Simulation summary

Within vdW-DF3-opt2, inverse spinel iron orthotitanate [Imma] is found to have an energy of formation of -2.01 eV/atom. In experiments on Fe2TiO4 (ulvospinel, Fd-3m), the formation enthalpy is -1488.5 kJ/mol (298 K).

Within r²SCAN+D3, TiCl4 (titanic chloride) [P21/c] is found to have a lattice constant a of 9.630 Å, a lattice constant b of 6.447 Å, a lattice constant c of 9.649 Å and a cell angle β of 102.05 degrees.

Within LDA, perovskite YTiO3 (remark: in its own antiferromagnetic order) is found to have a net moment of 0.00 μB/atom. In the lab, it shows a saturation moment per atom of 0.16 μB (orthorhombic GdFeO3-type perovskite, single crystal, magnetometry).

MnNi [P4/mmm] was studied in revPBE+D3, where its energy of formation equals -0.16 eV/atom.

Within r²SCANh, Ba9SrTi10O30 [P4] is found to have a lattice constant a of 8.843 Å and a lattice constant c of 8.168 Å.

Sr3Cr2O8 [R-3m] (based on the r²SCAN + U crystal structure) was studied in r²SCAN+U with independent particles and HSE06's gap, at long wavelengths, where its refractive index equals 2.03 and its birefringence equals 0.0678.

Within vdW-DF2, 1T-vanadium diselenide is found to have a volume of 23.4 Å³/atom.

Within PBE+D3, Na3VB6O13 [P212121] is found to have a lattice constant a of 7.672 Å, a lattice constant b of 10.245 Å and a lattice constant c of 12.519 Å. Measurements on it find a = 7.736, b = 10.188, c = 12.57 Å (273 K, diffraction, on the paper's own axes).